Calculated properties

Calculations on Ni2In-type MnCoGe with HSE03 yield a net magnetization of 1.60 μB per atom. In experiments on it, the net moment is 0.927 μB/atom.
With BEEF-vdW, we obtain for V₂Ag₃Au₅ [#38] a net magnetization of 0.44 μB per atom.
Calculations on MgV2Rh3 [P4/mmm] with optB88-vdW yield a net magnetization of 0.09 μB per atom.
Calculations on Rb2RuBr6 [Fm-3m] with PBEsol yield a net magnetization of 0.22 μB per atom.